Simulation summary

Q: What does r²SCAN give for La₅AuGa₄ (P4/mmm)?
A: The L* is 83, the a* is -2, the CIELAB b* (+ yellow, − blue) is 1 and the chroma in the CIE L*a*b* colour space is 2.

Task: estimate the r²SCAN result for MgAu₅Zn (P4/mmm).
Answer: shear modulus 18.3 GPa, Young's modulus E 52.3 GPa, Poisson coefficient 0.43, volumetric mass density 14.4 g/cm^3, bulk modulus −V(∂P/∂V) 120 GPa and A^U 1.7

Task: estimate the r²SCAN result for Sc₄AsP₂S (P2/m).
Answer: imaginary part of the interband dielectric function at 3 eV 11 and imaginary part of the interband dielectric function at 5 eV 9.3

Task: estimate the r²SCAN result for La₂VRh₃As₄ (P4̄m2).
Answer: magnitude of e²qQ/h at the V site 0.616 MHz and V NQR frequency ν_NQR (highest line) 0.132 MHz

Q: What does r²SCAN give for TiCo₂Au (P4/mmm)?
A: The volume per atom is 13 A^3/atom.

Task: estimate the r²SCAN result for K₂LiAlH₆ (R3̄m).
Answer: hole eff. mass (ab plane) 0.88 m_0 and hole effective mass along c 0.70 m_0

Q: What does HSE06 give for CsTiBr₄ (C2/c)?
A: The magnitude of the largest Ti magnetic moment within atomic spheres is 0.86 μ_B.

Task: estimate the r²SCAN result for NaCd₆F₁₂ (R3̄).
Answer: L* 5, a* 24, CIELAB b* (+ yellow, − blue) -7 and chroma in the CIE L*a*b* colour space 25

Q: What does r²SCAN give for Rh₅ZnGa₄ (P4/mmm)?
A: The 4p orbital population per Ga atom (occupied states) is 2.1 and the mean energy of the filled gallium 4p states measured from the Fermi level is -4.76 eV.

Q: What does r²SCAN give for YbThSi₂O₇ (C2)?
A: The r2SCAN band gap without spin-orbit coupling is 0.18 eV.

Task: estimate the r²SCAN result for Zr6MoAg (I4/mmm).
Answer: DOS at the Fermi level 1.00 per eV per atom

Task: estimate the r²SCAN result for LaPd₂AsP (P4/nmm).
Answer: shear modulus 42.8 GPa, Young's modulus E 115 GPa, Poisson coefficient 0.35, volumetric mass density 8.08 g/cm^3, bulk modulus −V(∂P/∂V) 124 GPa and A^U 0.35

Task: estimate the r²SCAN result for La₂NiSi (R3m).
Answer: enthalpy of formation -0.6 eV/atom

Task: estimate the r²SCAN result for Mg2Pd6Cu (P42/mnm).
Answer: ħω_p 4.24 eV, RMS Fermi velocity 7.36 ×10⁵ m/s, ρ_0λ product 20.5 ×10⁻¹⁶ Ω m², lowest plasma frequency ω_p 2.87 eV, ħω_p (max) 4.77 eV and product of resistivity and electron mean free path along the most favourable axis 16.3 ×10⁻¹⁶ Ω m²

Task: estimate the r²SCAN result for Dy₂Pt₇In₁₆ (Cmmm).
Answer: imaginary part of the interband dielectric function at 3 eV 13 and imaginary part of the interband dielectric function at 5 eV 5.9

Q: What does r2SCAN+U+rVV10 give for KMnInBr₄ (P2₁/m)?
A: The computed minimum vertical gap between the valence and conduction bands is 3.62 eV.

Q: What does r²SCAN give for MgZr₂Au₃ (P4/mmm)?
A: The DOS at the Fermi level (SOC included) is 0.55 per eV per atom.

Task: estimate the r2SCAN+rVV10 result for TeSe₂ (C2).
Answer: B/G 1.63, longitudinal acoustic velocity 2.70 km s⁻¹, speed of sound (transverse waves) 1.57 km s⁻¹, average sound speed v_avg 1.74 km s⁻¹, characteristic Debye temperature Θ 169 K and minimum lattice thermal conductivity 0.35 W m⁻¹ K⁻¹

Task: estimate the r2SCAN+U result for CsCeCr2O8 (C2/m).
Answer: mean Bader charge on cesium atoms 0.93 e, mean Bader charge on cerium atoms 2.28 e, mean Bader charge on chromium atoms 2.21 e and mean Bader charge on oxygen atoms -0.95 e

Q: What does r2SCAN + spin-orbit coupling give for C₁₇H₁₆BrNO₃S (P1̄)?
A: The spin splitting of the valence band is 0.00 meV, the VB spin-splitting coefficient α is 0.00 eV Å, the spin splitting Δ_CB is 0.00 meV and the conduction-band spin-splitting coefficient α is 0.00 eV Å.

Task: estimate the r²SCAN result for LaGaN (Cmcm).
Answer: reflectance trough wavelength 510 nm and dip reflectance 26 %

Q: What does r²SCAN give for AgVO₂(SeO₃) (Pbcm)?
A: The ΔE_hull is 0.0 meV/atom, the cohesive energy E_c is 4.48 eV/atom and the volumetric mass density is 4.83 g/cm^3.

Q: What does r²SCAN give for CeNi (Cmcm)?
A: The shear modulus is 14.3 GPa, the Young's modulus E is 39.5 GPa, the Poisson coefficient is 0.38, the volumetric mass density is 8.05 g/cm^3, the bulk modulus −V(∂P/∂V) is 54.0 GPa and the A^U is 0.79.
In the lab, it shows a bulk modulus of 22 GPa (powder, 298 K, X-ray diffraction in a diamond anvil cell).

Q: What does r²SCAN give for K2Cu2PaS4 (C2/m)?
A: The net magnetic moment μ is 0.0 μB per atom.

Q: What does r2SCAN + spin-orbit coupling give for bismuth triazide (P1̄)?
A: The r²SCAN energy gap with spin-orbit interaction is 1.97 eV.

Task: estimate the HSE06 result for KEu(SO₄)₂·H₂O (P2₁/c).
Answer: computed minimum vertical gap between the valence and conduction bands 2.93 eV

Q: What does r²SCAN give for HfNb2Sb (Cmcm)?
A: The reflectance trough wavelength is 490 nm and the dip reflectance is 48 %.

Task: estimate the r²SCAN result for Hf₂ZrIn₃ (Cmmm).
Answer: magnitude of e²qQ/h at the Zr site 23.7 MHz and Zr NQR frequency ν_NQR (highest line) 7.10 MHz

Task: estimate the r²SCAN result for Na₂SnTeO₆ (P2₁/c).
Answer: elastic stiffness C44 90.7 GPa, elastic stiffness C55 82.3 GPa, elastic stiffness C66 119 GPa, elastic stiffness C15 -0.5 GPa, elastic stiffness C25 -1.4 GPa and elastic stiffness C35 4.1 GPa

Task: estimate the r2SCAN+rVV10 result for Cu₂Sb₂Se₅ (C2/m).
Answer: mean imaginary part of the interband dielectric function from 800 to 2500 nm 11

Task: estimate the r2SCAN+rVV10 result for Ba₃GdLuS₆ (R3̄c).
Answer: effective density of states at the valence band edge at 300 K 8.9e+19 cm⁻³, separation of the two highest valence bands in the VBM spin channel 0.00 eV and separation of the valence-band edges of the two spin channels 0.05 eV

Task: estimate the r2SCAN+rVV10 result for C₂₆H₃₀N₄O₉ (C2).
Answer: m_h* (∥ b) 12 m_0